1. wurtzite InN: PBE+D3 (remark: without LO-TO splitting) top optical phonon 552 cm⁻¹ [experiment: InN (F-43m): highest zone-centre phonon = 457 cm⁻¹ (film, Raman scattering)]
2. Co<sub>2</sub>AlNi (Pmmm): GGA-PBE (remark: without LO-TO splitting) top optical phonon 316 cm⁻¹
3. CsLaMoO<sub>5</sub> (P4/nmm): PET-MAD-S 1.6 (machine-learned potential) (remark: without LO-TO splitting) top optical phonon 850 cm⁻¹
4. LuInSi<sub>2</sub>O<sub>7</sub> (C2): MACE-MPA-0+D3(BJ) (machine-learned potential) (remark: without LO-TO splitting) top optical phonon 1090 cm⁻¹
5. HfSi<sub>2</sub>C<sub>3</sub> (P3m1): PET-OMat-S (machine-learned potential) (remark: without LO-TO splitting) top optical phonon 840 cm⁻¹
6. Sc<sub>3</sub>AlN<sub>4</sub> (Pm-3m): RPBE (remark: without LO-TO splitting) top optical phonon 539 cm⁻¹
7. MnSnO<sub>4</sub> (Cmmm): PET-OMat-S (machine-learned potential) (remark: without LO-TO splitting) top optical phonon 711 cm⁻¹
8. cubic double perovskite Sr<sub>2</sub>ZnMoO<sub>6</sub>: GGA-PBE (remark: without LO-TO splitting) top optical phonon 799 cm⁻¹
9. hexagonal close-packed Rh: SevenNet-0 (machine-learned potential) (remark: without LO-TO splitting) top optical phonon 212 cm⁻¹
10. galena (PbS) (Fm-3m), 1.5 GPa: GGA-PBE (remark: without LO-TO splitting) top optical phonon 62 cm⁻¹ [experiment: PbS (Fm-3m) at ambient pressure: highest zone-centre phonon = 65 cm⁻¹ (at 300 K)]
11. Al2PAs (R3m): PET-OMat-S (machine-learned potential) (remark: without LO-TO splitting) top optical phonon 408 cm⁻¹
12. AgCuAl2 (Pmmm): GGA-PBEsol (remark: without LO-TO splitting) top optical phonon 284 cm⁻¹
13. rock-salt MgS (Fm-3m), at 2.5 GPa: GGA-PBEsol (remark: without LO-TO splitting) top optical phonon 280 cm⁻¹ [experiment: MgS (Fm-3m) at ambient pressure: highest zone-centre phonon = 240 cm⁻¹ (infrared spectroscopy)]
14. PtCuAl<sub>2</sub> (Cm): GGA-PBE (remark: without LO-TO splitting) top optical phonon 350 cm⁻¹
15. omega-Ti, 4 GPa: GGA-PBEsol (remark: without LO-TO splitting) top optical phonon 231 cm⁻¹
16. InGaS<sub>2</sub> (P6<sub>3</sub>mc), at the lattice parameters of InGaSe<sub>2</sub>: PBE+D3(BJ) (remark: without LO-TO splitting) top optical phonon 290 cm⁻¹
17. antifluorite Li2Te (Fm-3m), +1.5% uniaxial strain along [001]: PBEsol+D3(BJ) (remark: without LO-TO splitting) top optical phonon 353 cm⁻¹
18. FeSeS (Pmn2<sub>1</sub>), under biaxial strain of -1.2% in the (100) plane: PET-OMAD-S (machine-learned potential) (remark: without LO-TO splitting) top optical phonon 417 cm⁻¹
19. Ca3O2Se (I4/mmm): GGA-PBEsol (remark: without LO-TO splitting) top optical phonon 414 cm⁻¹
20. ScVMo<sub>2</sub> (P2/m): GGA-PBEsol (remark: without LO-TO splitting) top optical phonon 298 cm⁻¹
21. double perovskite Ba<sub>2</sub>YNbO<sub>6</sub>: GGA-PBE (remark: without LO-TO splitting) top optical phonon 777 cm⁻¹ [experiment: highest zone-centre phonon = 806 cm⁻¹ (powder, Raman)]
22. Cd<sub>2</sub>SeTe (R3m): SevenNet-l3i5 (machine-learned potential) (remark: without LO-TO splitting) top optical phonon 164 cm⁻¹
23. NaAu<sub>2</sub>N (P4/mmm): SevenNet-l3i5 (machine-learned potential) (remark: without LO-TO splitting) top optical phonon 588 cm⁻¹
24. AgAlSSe (R3m), under biaxial strain of -3% in the (0001) plane: revPBE+D3(BJ) (remark: without LO-TO splitting) top optical phonon 577 cm⁻¹